Simulation summary

compound	symmetry	case	functional	calculated band gap [eV]	observed
K2YBiS4	P2/m	-	DFT-HSE06	2.81	-
ScNbP2	R-3m, No. 166	in the ScZrP2 lattice	DFT-HSE06	0.00	-
BaCuZnGa	R3m, No. 160	-	DFT-HSE06	0.00	-
MgZnO2	P4/nmm, No. 129	at a pressure of 1.5 GPa	DFT-HSE06	3.77	Mg0.5Zn0.5O (alloy): band gap 4.5 eV (film)
TaRu7	P-6m2, No. 187	-	WC	0.00	-
magnesium boron nitride (Mg3BN3)	P4/mmm, No. 123	at a pressure of 5 GPa	DFT (LDA)	0.21	-
AuPbAs	R3m, No. 160	-	PBE0	0.86	-
Cs4ZnP2	R-3m	+0.8% biaxial strain in the (0001) plane	DFT-HSE06	1.46	-
TaNbMo4	P-3m1	-	HISS	0.00	-
In5PAs2Sb2	Imm2, No. 44	+2.4% [100]/[001] shear strain	DFT-HSE06	0.28	-
SrCdC2N4	Cmcm, No. 63	-	DFT-HSE06	3.71	-
ScTaB2	Amm2, No. 38	-	r²SCAN+D3(BJ)	0.00	-
layered lithium niobite	-	+2% biaxial strain parallel to (10-10)	DFT-HSE06	2.23	-
Hg3Zn4Se7	I-4m2, No. 119	-	r²SCANh+SOC	0.94	-
RuGa2	Fddd, No. 70	at a pressure of 3 GPa	HSEsol	0.60	RuGa2 (Fddd) at ambient pressure: band gap 0.42 eV
SrZnAgSn2	I-4m2, No. 119	in the SrMgAgSn2 lattice	DFT-HSE06	0.00	-
BeZn5SSe5	Pm	at 1 GPa	DFT-r2SCAN	2.25	-
GeO2	I-4	-	DFT (LDA)	3.56	GeO2 (rutile, P42/mnm): band gap 4.6 eV (single crystal, spectroscopic ellipsometry)
TiPdGe	Pnma	-	BLYP	0.00	-
Li2NaTaS4	P-42m, No. 111	+4.5% biaxial strain parallel to (001)	evGW@r²SCAN	6.71	-
La3LuO6	P3m1, No. 156	+2.4% strain applied along the [0001] axis	SCAN+rVV10	4.19	-
Y4TiAl5	P4/mmm	-	DFT (LDA)	0.00	-
Ni2C	Pnnm, No. 58	-	HISS	0.00	-
indium monosulfide (InS)	Pnnm, No. 58	-0.5% biaxial strain parallel to (100)	DFT-HSE06	2.30	unstrained InS (orthorhombic, Pnnm): band gap 1.9 eV